formula & space group & case & method & remark & result & measured \\
\hline
Li2GaAlO4 & I-4 & - & r2SCAN0 & - & calculated E$_g$ 7.13 eV & - \\
tetragonal BeGaAlTe$_4$ & I$\bar{4}$, No. 82 & +1.6% biaxial strain parallel to (001) & PBEsol+D3(BJ)-ATM+SOC & - & atomic volume 27.3 Å³/atom & - \\
chalcopyrite CuGaS$_2$ & - & under uniaxial strain of -1% in the [110] direction & HISS+SOC & - & atomic volume 18.6 Å³/atom & unstrained CuGaS2 (I-42d): volume 18.75 Å³/atom (diffraction) \\
tetragonal SrCuBiF & P4/nmm, No. 129 & - & r²SCAN & - & atomic volume 21.7 Å³/atom & - \\
rhombohedral NbMo$_2$CrO$_6$ & R3, No. 146 & - & r²SCAN & doubtful & atomic volume 10.8 Å³/atom & - \\
hexagonal diamond Si & P6$_3$/mmc, No. 194 & under uniaxial strain of +1% in the [0001] direction & PBEsol & - & strain energy E$_s$ 1.196 meV per atom; tension-positive uniaxial stress 1.962 GPa & - \\
tetragonal Zr$_2$Au$_3$ & P4/nmm, No. 129 & - & PBEsol & - & lowest ω$_{opt}$(Γ) (< 0 if imaginary) 43.40 1/cm & - \\
WPt & Pmma & on the lattice of VPt & TM & - & average v$_F$ 4.261 10⁵ m/s & - \\
SrRuSi3 & I4mm & - & LAK & - & atomic volume 18.3 Å³/atom & - \\
YLu3Zr2P6 & Amm2 & +1.5% biaxial strain in the (010) plane & HSE06 & - & N(E) within ~0.4 eV of E$_F$ 0.223 states/eV per atom; strain energy E$_s$ 7.816 meV per atom; average in-plane stress (tensile positive) 3.980 GPa & - \\
tetragonal TiMoRu$_3$Ir$_3$ & P4mm, No. 99 & - & mBEEF & - & N(E) within ~0.2 eV of E$_F$ 0.766 states/eV per atom & - \\
trigonal Cd$_2$HgS$_3$ & P3m1, No. 156 & - & PBEsol & - & lowest ω$_{opt}$(Γ) (< 0 if imaginary) 27.22 1/cm; κ$_l$,avg (300 K) 3.023 W/(m·K); lattice contribution to the thermal conductivity normal to the c axis at 300 K 3.456 W/(m·K); lattice thermal conductivity in the c direction at 300 K 2.157 W/(m·K); isotopically pure lattice thermal conductivity κ$_{pure}$ at 300 K, averaged over x, y and z 3.086 W/(m·K) & - \\